Calculated properties

Q: What does WC give for Ni<sub>2</sub>InSb in Pmn2<sub>1</sub>?
A: The near-Fermi-level density of states (DOS, window half-width ≈ 0.2 eV) is 0.387 states/eV per atom.

Task: estimate the DFT-PBEsol result for ScInSi2O7 in C2 (+2% biaxial strain in the (010) plane).
Answer: maximum distance from Si to its first-shell neighbors 1.653 Å and lattice strain perpendicular to the (010) planes -2.131 %

Q: What does MS2 give for stannite Cu<sub>2</sub>MnSnS<sub>4</sub>?
A: The volume is 20.4 Å3/atom.

Task: estimate the EAM (force field) result for CuCo3 in R-3m (remark: without LO-TO splitting).
Answer: highest-frequency Γ mode without LO–TO splitting 309 cm⁻¹

Q: What does DFT-PBEsol give for Mg<sub>3</sub>PAs in Cmme?
A: The calculated band gap is 0.52 eV.

Task: estimate the PBE+D3 result for rocksalt InN (orthorhombic Pmmn starting cell) (remark: doubtful: it includes the strain energy of another functional's geometry).
Answer: energy relative to zinc blende 173.0 meV atom⁻¹

Task: estimate the RPBE result for Ba2ZrSnSe6 in P4/mmm.
Answer: calculated band gap 0.00 eV

Q: What does DFT (r2SCAN) give for A15 Ta<sub>3</sub>Au?
A: The volume is 17.7 Å3/atom.
In experiments on it, the volume is 17.78 Å³/atom (diffraction).